rhombohedral AgBiSe2 (R-3m) by r2SCAN -> calculated bandgap 0.50 eV [experiment: AgBiSe2 (P-3m1): band gap 0.6 eV (at an unstated temperature)]
HgScF3 (Pm-3m) by HSE06 -> calculated bandgap 2.35 eV